Al2Sn(BO3)2F2 (I41/amd): calculated and measured properties

Volume. Calculations give 13.94 Å³/atom with hybrid DFT (HSE06) and 13.95 Å³/atom with DFT (r2SCAN). In the lab it is 13.78 Å³/atom (296 K, diffraction).